{"formula": "Na3PdIn3O8", "sg": "#166", "xc": "r2SCAN meta-GGA", "mean atomic volume [Å³/atom]": 13}
{"formula": "HfMnSb2", "sg": "#164", "xc": "DFT (PBEsol)", "mean atomic volume [Å³/atom]": 21}
{"formula": "half-Heusler ZrCoBi", "xc": "r2SCAN+rVV10", "mean atomic volume [Å³/atom]": 20}
{"formula": "CuMn2(PO4)2", "sg": "#2", "xc": "r2SCAN+U", "mean atomic volume [Å³/atom]": 12}
{"formula": "Hf2Ni3Ga5", "sg": "#36", "xc": "r2SCAN meta-GGA", "mean atomic volume [Å³/atom]": 15}
{"formula": "Li4Fe3AlO8", "sg": "#166", "xc": "r2SCAN+U", "mean atomic volume [Å³/atom]": 9}
{"formula": "BaCuTeF", "sg": "#129", "xc": "r2SCAN+rVV10", "mean atomic volume [Å³/atom]": 23}
{"formula": "clinopyroxene CaCoGe2O6", "xc": "r2SCAN+U", "mean atomic volume [Å³/atom]": 12}
{"formula": "Sb2(SO3)2(SO4)", "sg": "#15", "xc": "HSEsol", "mean atomic volume [Å³/atom]": 14}
{"formula": "RhCu8", "sg": "I4/mmm", "xc": "DFT (PBEsol)", "mean atomic volume [Å³/atom]": 12}
{"formula": "clinohedrite (CaZnSiO4·H2O)", "xc": "r2SCAN+rVV10", "mean atomic volume [Å³/atom]": 11, "experiment": "volume 10.56 Å³/atom (diffraction)"}
{"formula": "Th3PbC2", "sg": "P63/mmc", "xc": "r2SCAN meta-GGA", "mean atomic volume [Å³/atom]": 24}